DFT-PBEsol run on Al3GaSe6 in R3 finished: average volume per atom = 20.6 Å^3/atom
DFT-PBEsol run on Al3As7GaIn3 in No. 160 finished: average volume per atom = 25.1 Å^3/atom
PET-MAD-S 1.6 (machine-learned potential) run on ScY in No. 187 finished: average volume per atom = 29.3 Å^3/atom
PET-MAD-S 1.6 (machine-learned potential) run on AsAuClSb in No. 156, pressurized to 2 GPa finished: average volume per atom = 22.6 Å^3/atom
optB88-vdW run on SbScSe2Te in No. 160 finished: average volume per atom = 27.6 Å^3/atom
MACE-MPA-0 (machine-learned potential) run on InSe in No. 140, -1% strain applied along the [001] axis finished: average volume per atom = 29.2 Å^3/atom
DFT-PBEsol run on AgPrScZn in No. 99 finished: average volume per atom = 20.8 Å^3/atom
DFT-PBEsol run on Mn2O7Y2 in No. 227, -1.5% (001) biaxial strain finished: average volume per atom = 10.7 Å^3/atom; vs experimental value: unstrained Mn2O7Y2 (Fd-3m): volume = 11.03 Å³/atom (diffraction)
DFT-PBE run on InOF in Fddd finished: average volume per atom = 13.2 Å^3/atom; vs experimental value: volume = 12.48 Å³/atom (diffraction)
vdW-DF-cx run on NbSi4W in No. 38 finished: average volume per atom = 14.4 Å^3/atom
PET-MAD-S 1.6 (machine-learned potential) run on chalcopyrite CuGaTe2 in I-42d finished: average volume per atom = 27.4 Å^3/atom
PET-OMat-S (machine-learned potential) run on FeNaP2S7 in No. 5 finished: average volume per atom = 24.7 Å^3/atom